Simulation summary

r2SCAN+rVV10 predicts that Li3FeSe2I2 (P-4m2) has a V/N of 26.4 Å³ per atom.

r2SCAN meta-GGA predicts that trigonal ordered LiC₆I₀.₅Cl₀.₅ (P3) has a V/N of 13.9 Å³ per atom.

r2SCAN+U predicts that tetragonal lithium iron silicate (Li₂FeSiO₄) (I4̄2m) has a V/N of 10.3 Å³ per atom. As measured, Li2FeSiO4 (Pmn21) has a volume of 10.44 Å³/atom (diffraction).

r2SCAN meta-GGA predicts that hexagonal FeTc₃ (P6₃/mmc) has a V/N of 13.5 Å³ per atom.

r2SCAN meta-GGA gives cubic Rh₆V₂B (Fm3̄m) a V/N of 13.1 Å³ per atom.

r2SCAN meta-GGA predicts that rhombohedral LaRbO₂ (R3̄m) has a V/N of 19.8 Å³ per atom. When LaRbO2 (R-3m) is measured, the volume is 19.82 Å³/atom (diffraction).

r2SCAN meta-GGA gives monoclinic Cr₂LiF₆ (C2) a V/N of 11.0 Å³ per atom.

r2SCAN meta-GGA predicts that trigonal Hf₂Ba₂KSbO₉ (P3̄m1) has a V/N of 14.0 Å³ per atom.

r2SCAN+rVV10 gives tetragonal MnBe₂MgTe₄ (I4̄2m) a V/N of 27.1 Å³ per atom.

rev-vdW-DF2 predicts that α-gallium germanium telluride has a V/N of 28.3 Å³ per atom.

r2SCAN+rVV10 predicts that CsTaSe3 (Pna21) has a V/N of 30.2 Å³ per atom.

r2SCAN meta-GGA predicts that hexagonal SnCdBa (P6̄2m) has a V/N of 32.5 Å³ per atom.

r2SCAN+U predicts that tetragonal TaMnBa₂O₆ (I4/mmm) has a V/N of 13.5 Å³ per atom.

r2SCAN+U+rVV10 predicts that orthorhombic VFe₃O₆ (Pna2₁) has a V/N of 10.6 Å³ per atom.

r2SCAN meta-GGA gives YbAuBi (P63mc) a V/N of 25.9 Å³ per atom. Experiment gives YbAuBi (F-43m) a volume of 26.74 Å³/atom (diffraction).

r2SCAN+U gives tetragonal FeZnCs₂O₄ (I4̄) a V/N of 18.0 Å³ per atom.

r2SCAN meta-GGA gives trigonal SnMg₂F₆ (P3̄1m) a V/N of 13.5 Å³ per atom.

DFT (PBE) gives cubic SnPtY (F4̄3m) a V/N of 24.6 Å³ per atom.

r2SCAN+rVV10 gives Sr2CoNbO6 (Fm-3m) a V/N of 11.6 Å³ per atom.

r2SCAN meta-GGA predicts that MnSb2O6 (P-31m) has a V/N of 12.2 Å³ per atom. When it is measured, the volume is 12.16 Å³/atom (298 K, diffraction).

rev-vdW-DF2 gives ThOCl2 (P63/mmc) a V/N of 22.7 Å³ per atom.

r2SCAN meta-GGA predicts that Na5Pu3O12 (P-6) has a V/N of 14.2 Å³ per atom.

r2SCAN meta-GGA predicts that hexagonal Ta₃N₂ (P6₃/mcm) has a V/N of 12.6 Å³ per atom.

r2SCAN meta-GGA gives RbAgCl2 (Pa-3) a V/N of 32.1 Å³ per atom.

DFT (PBE) predicts that tetragonal Nb₅Sr₂O₉ (P4/mmm) has a V/N of 13.2 Å³ per atom. In the lab, Nb5Sr2O9 (P4/mmm) shows a volume of 12.90 Å³/atom (293 K, diffraction).

r2SCANh gives monoclinic potassium hydrosulfide (KSH) (P2₁/m) a V/N of 23.1 Å³ per atom.

r2SCAN meta-GGA predicts that hexagonal TbBS₃ (P6₃/m) has a V/N of 22.8 Å³ per atom. Experimentally, TbBS3 (Pna21) has a volume of 19.09 Å³/atom (298 K, diffraction).

r2SCAN meta-GGA gives tetragonal AlCrSi (P4/mmm) a V/N of 12.8 Å³ per atom.

r2SCAN+rVV10 predicts that hexagonal Au₃RbS₂ (P6₃/mmc) has a V/N of 32.0 Å³ per atom.

r2SCAN meta-GGA gives monoclinic Cu₂BiLaS₄ (P2₁) a V/N of 20.8 Å³ per atom.

r2SCAN+U predicts that monoclinic manganese metagermanate has a V/N of 11.9 Å³ per atom. Experiment gives MnGeO3 (Pbca) a volume of 12.20 Å³/atom (diffraction).

r2SCAN+rVV10 gives orthorhombic ThCsCl₃F₂ (Pnma) a V/N of 26.5 Å³ per atom.